First-principles data

PdGe [P2_13, No. 198] (P = 15 GPa) was studied in vdW-DF3-opt2, where its volume equals 14.5 Å³/atom. Measurements on PdGe (Pnma) at ambient pressure find a volume of 15.75 Å³/atom (diffraction).